DFT results

Crystal, Symmetry, System, Functional, Remark, Result, measured
BC8 Ge, -, -, DFT-PBEsol, -, volume per atom 21.0 A^3/atom, "Ge (Fd-3m): volume 22.64 Å³/atom (298 K, diffraction)"
NbSnS2Se2, Cm, "freestanding sheet, 1 layer", PW91, doubtful: it includes the strain energy of another functional's geometry, enthalpy of formation -0.61 eV per atom, -
(001)-oriented PbCl2-type SrF2 surface, -, 14.8 Å film, DFT (LDA), -, IP 7.09 eV, "SrF2 (Fm-3m): ionisation energy 10.96 eV (printed as work function, counted from valence band top)"
(11-20)-oriented HfWC surface, P3m1, 4.6 Å film, DFT-PBEsol, -, electron work function 3.58 eV, -
β-CoAl, -, "neutral antisite Al on the Co sublattice, 32-atom cell, Co-rich", SevenNet-0 (machine-learned potential), -, formation enthalpy 2.52 eV, -
(110)-oriented BaHg surface, Pm-3m, 8.7 Å film, DFT-PBE, -, electron work function 2.52 eV, -
(110)-oriented ScInN2 surface, P4/mmm, 6.8 Å film, DFT (LDA), doubtful: it includes the strain energy of another functional's geometry, surface energy per unit area 1.22 J/m², -
HfTi6N7, I4/mmm, "S incorporated on the N sublattice (site 3 of 4), 14.3% S", DFT (LDA), -, density of states N(E) averaged over approximately EF ± 0.4 eV 0.393 states/eV per atom, -